DFT results

GaN (gallium nitride), -0.5% biaxial strain in the (0001) plane by GW (G0W0@PBE) => calculated smallest valence-to-conduction band gap at the same k-point 3.160 eV; vs observed: unstrained GaN (2H, P63mc): band gap 3.39 eV (direct)
SnHfSr$_{2}$O$_{6}$ (Fm-3m) by PBE0@PBE => calculated band gap 6.2 eV
GaLaBaO$_{4}$ (I4mm), -3% uniaxial strain along [001] by MACE-MPA-0+D3(BJ) (machine-learned potential) => ΔE vs. the undeformed cell 6.666 meV/atom, uniaxial stress σ (positive in tension) -5.142 GPa
TiReSe4 (P-6m2) by PBE+D3(BJ) => net spin moment 0.1 μ_B/atom
cubic silver oxide, +0.8% biaxial strain in the (001) plane by DFT-LDA => ΔE vs. the undeformed cell -0.050 meV/atom, avg. in-plane stress (+ = tension) -0.015 GPa
ZrHf$_{2}$O$_{6}$ (I4/mmm), at 4 GPa by r2SCAN meta-GGA => mean atomic volume 11 Å^3/atom
CuBiPCl (P3m1) by PBE+D3(BJ) => mean atomic volume 25 Å^3/atom
WTe$_{2}$ (tungsten ditelluride), sheet, +0.8% uniaxial strain in its plane, at right angles to a shortest lattice vector by RPBE => ionization potential 4.6 eV
hcp magnesium, -2% biaxial strain in the (0001) plane by DFT (PBEsol) => min. optical phonon freq. at Γ (imag. as negative) 127.6 1/cm
MnVNP (Cc), -0.8% biaxial strain in the (001) plane by DFT-LDA => ΔE vs. the undeformed cell 1.123 meV/atom, avg. in-plane stress (+ = tension) -2.057 GPa
layered hexagonal AlN (P63/mmc), -1.5% biaxial strain in the (10-10) plane by DFT (PBE) => ΔE vs. the undeformed cell 4.375 meV/atom, avg. in-plane stress (+ = tension) -4.752 GPa
CaMgO$_{2}$ (R-3m), +2% biaxial strain in the (11-20) plane by GLLB-SC => conduction-band effective mass 0.43 mₑ
NiAs-type titanium arsenide, -0.8% biaxial strain in the (0001) plane by PET-MAD-S 1.6 (machine-learned potential) => ΔE vs. the undeformed cell 1.257 meV/atom, avg. in-plane stress (+ = tension) -1.329 GPa
Be (beryllium) (P4$_{2}$/mnm) by DFT (PBEsol) (remark: doubtful: it includes the strain energy of another functional's geometry) => total energy with respect to the body-centered cubic phase -46.98 meV/atom
MoS$_{2}$ (molybdenum disulfide), sheet, on the lattice of MoSe2 by DFT (PBE) => avg. NN distance r$_{NN}$ 2.447 Å, thickness t measured between outermost atomic centres 3.045 Å, average distance from the S site to its 3 nearest neighbors 2.447 Å
VSe$_{2}$ (vanadium diselenide), sheet, on the lattice of VS2 by r2SCAN meta-GGA => N(E) within ~0.2 eV of E$_{F}$ 0.777 states/eV per atom
GaAl$_{2}$In$_{2}$As$_{5}$ (C2) by SCAN (remark: doubtful: it includes the strain energy of another functional's geometry) => formation enthalpy -0.4 eV per atom
W$_{3}$S$_{4}$Se$_{2}$, sheet, +2.4% biaxial strain in its plane by DFT (PBEsol) (remark: doubtful) => ionization potential 5.2 eV
MnFeBiSrO$_{6}$ (R3) by DFT (PBE) => mean atomic volume 12 Å^3/atom
BaHgF4 (R-3m) by DFT (PBEsol) => conduction-band effective mass 0.56 mₑ
Ga5PAs4 (R3m), +1% biaxial strain in the (0001) plane by DFT (PBE) (remark: doubtful: the gap is so narrow that the bands may be inverted) => conduction-band effective mass 0.02 mₑ
half-Heusler CoTiAs by DFT (PBEsol) => mean atomic volume 14 Å^3/atom
Au2In3Al (Cmmm) by DFT (PBEsol) => mean atomic volume 22 Å^3/atom
W (P63/mmc) by DFT (PBEsol) => N(E) within ~0.2 eV of E$_{F}$ 0.991 states/eV per atom
cubic perovskite bismuth ferrite by r2SCAN meta-GGA (remark: doubtful) => total energy with respect to the C2/m structure 200.6 meV/atom
Co$_{2}$NBr (P-4m2) by PET-MAD-S 1.6 (machine-learned potential) => elastic constant C$_{11}$ 181.9 GPa, elastic constant C$_{12}$ 35.43 GPa, elastic constant C$_{13}$ 69.84 GPa, elastic constant C$_{33}$ 194.0 GPa, elastic constant C$_{44}$ -3.06 GPa
InP (indium phosphide), +2.4% uniaxial strain along [001] by PET-OMat-S+D3(BJ) (machine-learned potential) (remark: without LO-TO splitting) => highest-frequency Γ mode without LO–TO splitting 296 1/cm; vs observed: unstrained InP (zinc blende, F-43m): highest zone-centre phonon 305 cm⁻¹ (single crystal, 300 K, Raman scattering)
ZrSiC$_{2}$ (P3m1), +1.6% biaxial strain in the (0001) plane, other dimensions held by r2SCAN+D3(BJ)-ATM => harmonic average of the effective mass of holes over crystal directions 1.460 mₑ
marcasite-type RuAs2 (Pnnm), at 16 GPa by r2SCAN meta-GGA (remark: without LO-TO splitting) => highest-frequency Γ mode without LO–TO splitting 337 1/cm
AlNi$_{2}$ (P-3m1), +2% biaxial strain in the (11-20) plane, other dimensions held by DFT-LDA => N(E) within ~0.2 eV of E$_{F}$ 0.533 states/eV per atom, ΔE vs. the undeformed cell 11.96 meV/atom, avg. in-plane stress (+ = tension) 8.520 GPa
Rh$_{3}$Cr$_{2}$Ca$_{2}$C$_{4}$ (Fmmm) by DFT (PBE) => formation enthalpy -0.1 eV per atom
GeSi$_{5}$ (Imm2), +3% uniaxial strain along [001] by DFT (PBEsol) => mean atomic volume 21 Å^3/atom